Crystal  Symmetry  Case  Functional  Result  observed
cubic Li3UO4  Pm-3m  -  r2SCAN+U  cell volume per atom 10.1 Å^3/atom  -
hexagonal LaCuSn  P63/mmc  -  DFT (r2SCAN)  E_form -0.67 eV per atom  -
cubic AgZnF3  Pm-3m  -  hybrid DFT (HSE06)  cell volume per atom 13.1 Å^3/atom  volume = 11.77 Å³/atom (diffraction)
Sr3Sn2O3Te3  R3m  -  DFT (r2SCAN)  E_form -1.85 eV per atom  -
ZnC2O4  P21/c  -  the Bethe-Salpeter equation (on r2SCAN's bands, from G0W0's gap)  theoretical energy of the lowest optically active exciton (with E_g from G0W0) 5.08 eV  -
rhombohedral Tl2SrSnSe3  R3m  -  r2SCAN+rVV10  cell volume per atom 30.2 Å^3/atom  -
orthorhombic TcRhSb2  Pmn21  element: Sb  r2SCAN+rVV10, harmonic  minimum optical phonon frequency at q = 0 (r2SCAN, imaginary given as negative) 87 cm⁻¹; largest vibrational wavenumber at the Brillouin-zone centre (r2SCAN, LO shift omitted) 251 cm⁻¹; lowest r2SCAN vibrational frequency among modes that double the unit cell (negative for an imaginary mode) 64 cm⁻¹; largest imaginary phonon frequency (r2SCAN, given as negative, 0 if none) 0 cm⁻¹; upper limit of the r2SCAN phonon spectrum 271 cm⁻¹; r²SCAN mean phonon frequency 162 cm⁻¹  -
rhombohedral Ga3As2SCl  R3m  -  vdW-DF3-opt2  E_form -0.55 eV per atom  -